Computed values

* ferrite (Fe): r²SCAN V/N 11.7 Å³ per atom [expt.: volume = 11.73 Å³/atom (diffraction)]
* BaBi2O4 (C2/m), interstitial Si: r2SCAN+rVV10, against HSE06's band edges donor transition level below the conduction band minimum 0.61 eV, deepest defect level measured from the nearest band edge 1.37 eV
* CaPt2Zn4 (P4_2/mnm): r²SCAN G 29 GPa, Young modulus 79 GPa
* CaHfO3 (R3c), (02-21) surface plane: r²SCAN surface energy per unit area 1.62 J/m²